- dmitryivanovite (monocalcium aluminate), temperature: 300: DFT-HSE06 fraction of the scattering of heat-carrying phonons arising from four-phonon (4ph) processes in an HSE06 Boltzmann transport calculation at 300 K 15.6 %, HSE06 BTE mean free path Λ_50 at 50% thermal conductivity accumulation at 300 K 3.1 nm
- Mg4VO5 (C2/m): r2SCAN+U lowest optical phonon frequency 230 cm⁻¹
- Ba6Ga3O (Cmc21): r2SCAN, with independent particles k (film, λ = 248 nm) 1.50, refractive index n of the film at 248 nm 1.16
- BaAl2Te4 (P4/nbm): r2SCAN+rVV10 mean atomic volume 35.0 Å3/atom [expt.: volume = 34.77 Å³/atom (diffraction)]
- inverse trirutile Cr2WO6: DFT-r2SCAN maximum local magnetic moment 2.36 Bohr magnetons, magnetisation μ_0M 0.00 T, energy advantage of parallel spin alignment over the best alternative arrangement -23 meV per magnetic atom [expt.: ordered moment = 2.14 μB (for Cr, 4.2 K)]
- Sc3MgIn4 (I4/mmm): r2SCAN+rVV10 (remark: the magnetic order is undecided) magnetization M 0.12 Bohr magnetons per atom
- Mg3SeS2 (P-3m1), temperature: 300: Boltzmann equation in r2SCAN average κ_L at 300 K (BTE, r2SCAN) 5.71 W/mK, lattice thermal conductivity along the least conductive direction at 300 K (BTE, r2SCAN) 5.12 W/mK, max/min LTC anisotropy at 300 K (DFT-r2SCAN + BTE) 1.17, mean relative spectral width of the phonon modes at 300 K from Boltzmann transport theory at the r²SCAN level 1.90 %, r2SCAN BTE coherent share of κ_lat at 300 K 5.17 %
- YTiSi (P4/nmm): DFT-r2SCAN theoretical E_g 0.00 eV
- PbBi2O5 (Pnma): DFT-HSE06 theoretical minimum vertical gap between the valence and conduction bands 2.22 eV, theoretical E_g^SOC 1.85 eV
- YHf2N2 (Immm): Ziman's formula (on r2SCAN's electron-phonon coupling, with PBEsol's spin-orbit correction) temperature coefficient of the phonon-limited resistivity at 300 K (r2SCAN, with any spin-orbit correction) 0.417 % per K
- manganese distannide (I4/mcm), (211) surface plane: DFT-r2SCAN surface energy 0.75 J/m²
- Y7In3N2 (Cmmm): DFT-r2SCAN modulus of rigidity (G) 52 GPa, E 128 GPa
- NaSr2AlP3 (C2/m): BSE on r2SCAN P K-edge XLD 0.14 Mb, BSE core-exciton binding energy of the first P K-edge peak -3.7 eV
- BeRh2O4 (Pnma), (111) surface plane: r2SCAN+U (remark: may be polar) surface energy 2.01 J/m²
- TaVGeC (P-3m1): DFT-r2SCAN mean atomic volume 13.0 Å3/atom
- Rb2NiO2 (I4/mmm), (110) surface plane: r2SCAN+U surface energy 0.21 J/m²
- Sc2GeO5 (C2/c): DFT-r2SCAN modulus of rigidity (G) 67 GPa, E 176 GPa
- VS3 (P21/m), double counting: following, kelvin: 600: r2SCAN+DMFT at 600 K proportion of states on the magnetic ions at the poorer edge of the DMFT band gap, defined as 0 if the gap is absent or set by a broad band 0.00 %
- A15 triniobium aluminide (Pm-3n), (100) surface plane: DFT-r2SCAN surface energy 2.23 J/m²
- SbCl4F (I-4): r2SCAN+D4 magnetization M 0.00 Bohr magnetons per atom
- Sr2Ir2Sn (C2/c): r2SCAN+rVV10 magnetization M 0.00 Bohr magnetons per atom
- Ca2BN2F (Pnma): DFT-HSE06 theoretical minimum vertical gap between the valence and conduction bands 4.13 eV
- Ca5Bi3O (I4/mcm): DFT-HSE06 mean atomic volume 28.7 Å3/atom
- rhombohedral antimony telluride: rev-vdW-DF2 magnetization M 0.00 Bohr magnetons per atom